We ran DFT-PBEsol on wurtzite GaN with Sr on 8.33% of the cation sites and Ge on 8.33% of the cation sites (stress-free, one quasi-random Ga40Sr4Ge4N48 cell) (remark: not checked against measurements) and found that its lattice constant a is 3.239 Å and its lattice constant c is 5.273 Å.
We ran DFT (LDA) on rutile TiO2 with 2 La for Ti and 1 Mo for Ti in 8 formula units (lowest arrangement found, stress-free, space group P1, the ideal rutile cell's axes a ≤ b) (remark: not checked against measurements; the rutile cell is partly reconstructed) and found that its lattice constant a is 4.945 Å, its lattice constant b is 4.974 Å, its lattice constant c is 3.217 Å, its volume per formula unit is 38.23 Å³ and its largest deviation of a cell angle from 90° is 10.9 degrees.
When Ruddlesden-Popper Sr4Ti3O10 ((001) film at +3% biaxial strain, space group Aea2, the ideal Ruddlesden-Popper cell's axes a ≤ b) is calculated with r²SCAN+rVV10 (remark: not checked against measurements; the Ruddlesden-Popper cell can't hold tilts that may lower it), the lattice constant a is 4.010 Å, the lattice constant b is 4.010 Å, the lattice constant c is 27.508 Å, the volume per formula unit is 221.18 Å³ and the mean bond angle at the anions that join octahedra is 171.3 degrees.
When wurtzite-structure GaN containing 12.5 at.% calcium and 12.5 at.% silicon relative to total cations (stress-free, one quasi-random Ga36Ca6Si6N48 cell) is calculated with DFT (r2SCAN) (remark: not checked against measurements), the lattice constant a is 3.228 Å and the lattice constant c is 5.214 Å.
We ran hybrid DFT (HSE06) on polar Pca2₁ Hf0.5Zr0.5O2 containing Ca on 3.12% of cation sites together with compensating O-site vacancies on 1.56% of O sites (stress-free, one quasi-random Zr16Hf15CaO63 cell) (remark: not checked against measurements) and found that its lattice constant a is 5.259 Å, its lattice constant b is 5.051 Å and its lattice constant c is 5.092 Å.
We ran DFT-PBEsol on Pca2_1 ZrO2:(Al,Gd) with 6.25% Al and 6.25% Gd on the cation sublattice and 3.12% charge-compensating V_O on the O sublattice (stress-free, one quasi-random Zr28Al2Gd2O62 cell) (remark: not checked against measurements; a more distorted form of the stress-free polar phase is lower) and found that its lattice constant a is 5.270 Å, its lattice constant b is 5.065 Å and its lattice constant c is 5.083 Å.
When polar Pca2₁ ZrO2 containing Gd on 12.5% of cation sites together with compensating O-site vacancies on 3.12% of O sites (stress-free, one quasi-random Zr28Gd4O62 cell) is calculated with DFT (LDA) (remark: not checked against measurements; a more distorted form of the stress-free polar phase is lower), the lattice constant a is 5.228 Å, the lattice constant b is 5.064 Å and the lattice constant c is 5.114 Å.
We ran DFT (LDA) on Hf-substituted rutile TiO2 (3 Hf_Ti per 8-f.u. cell) (one quasi-random cell, stress-free, space group Imm2, the ideal rutile cell's axes a ≤ b) (remark: not checked against measurements) and found that its lattice constant a is 4.658 Å, its lattice constant b is 4.658 Å, its lattice constant c is 3.024 Å, its volume per formula unit is 32.80 Å³ and its largest deviation of a cell angle from 90° is 0.7 degrees.
We ran r²SCAN+rVV10 on polar orthorhombic (Pca21) HfO2 ((001) film at +3% biaxial strain) (remark: not checked against measurements) and found that its lattice constant a is 5.388 Å, its lattice constant b is 5.169 Å and its lattice constant c is 4.965 Å.
We ran DFT (LDA) on O-deficient orthorhombic Pca2_1 Hf0.75Zr0.25O2 with uncompensated vacancies on 4.69% of the O sites (stress-free, one quasi-random Hf24Zr8O61 cell) (remark: not checked against measurements) and found that its lattice constant a is 5.185 Å, its lattice constant b is 4.984 Å and its lattice constant c is 4.985 Å.
We ran DFT (r2SCAN) on Sc-doped wurtzite ZnO with Sc on 4.17% of cation sites and charge-compensating vacancies on 2.08% of cation sites (stress-free, one quasi-random Zn45Sc2O48 cell) and found that its lattice constant a is 3.252 Å and its lattice constant c is 5.185 Å.
We ran DFT-PBEsol on layered hexagonal (held flat) Al0.67Sc0.33N with Zn on 12.5% of the cation sites and compensating vacancies on 4.17% of the N sites (stress-free, one quasi-random Al26Sc16Zn6N46 cell) (remark: not checked against measurements) and found that its lattice constant a is 3.468 Å and its lattice constant c is 4.280 Å.
When wurtzite-structure AlN containing 16.7 at.% calcium and 16.7 at.% titanium relative to total cations ((0001) film at 0% biaxial strain, one quasi-random Al32Ca8Ti8N48 cell) is calculated with DFT (LDA) (remark: not checked against measurements), the lattice constant a is 3.229 Å and the lattice constant c is 5.040 Å.
We ran DFT (LDA) on perovskite CaTiO3 with 1 Ca substituting for Ti and 1 O vacancy per 8 formula units (lowest arrangement found, stress-free, space group P1, pseudocubic axes a ≤ b ≤ c) (remark: not checked against measurements) and found that its lattice constant a is 3.795 Å, its lattice constant b is 3.798 Å, its lattice constant c is 3.821 Å, its volume per formula unit is 55.06 Å³, its mean bond angle at the anions that join octahedra is 151.3 degrees and its largest deviation of a cell angle from 90° is 1.5 degrees.
We ran DFT (r2SCAN) on Lu-doped wurtzite AlN with Lu on 8.33% of cation sites ((0001) film at -1% biaxial strain, one quasi-random Al44Lu4N48 cell) (remark: not checked against measurements) and found that its lattice constant a is 3.129 Å and its lattice constant c is 5.051 Å.
When EuGe2-type CaSi2 (P-3m1) is calculated with DFT-PBEsol, the lattice constant a is 3.874 Å and the lattice constant c is 4.796 Å. When it is measured, a = 3.85, c = 5.2 Å (diffraction).